Computed values

MoRu₂Ni₂ in I4mm | SevenNet-0 (machine-learned potential) | bulk modulus: 289 GPa
Mn2VGeN in I4/mcm | PET-OMat-S (machine-learned potential) | bulk modulus: 132 GPa
Rb₂KTcO₄ in I4̄ | GGA-PBEsol | bulk modulus: 31 GPa
Ba3NF3 in P21/m | PET-MAD-S 1.6 (machine-learned potential) | bulk modulus: 46 GPa
NaFeH₃ in P6₃/mmc | GGA-PBEsol | bulk modulus: 38 GPa
Sn4S7Te in Pm | rVV10 | bulk modulus: 34 GPa
NbOBrI₂ in C2 | rVV10 | bulk modulus: 21 GPa
PdNiSi₂ in P2₁/m | r²SCAN | bulk modulus: 173 GPa
PbSiO₃ (lead(II) metasilicate) in Pm3̄m | r²SCAN | bulk modulus: 228 GPa [expt.: PbSiO3 (P2/c): bulk modulus 52 GPa (synchrotron X-ray diffraction in a diamond anvil cell with helium)]
CaLa₄Te₅ in I4/mmm | PET-MAD-S 1.6 (machine-learned potential) | bulk modulus: 53 GPa
Hf2ZrTiSi8 in C222 | MACE-MPA-0 (machine-learned potential) | bulk modulus: 143 GPa
NaBaAgSnS₄ in I4̄ | GGA-PBEsol | bulk modulus: 40 GPa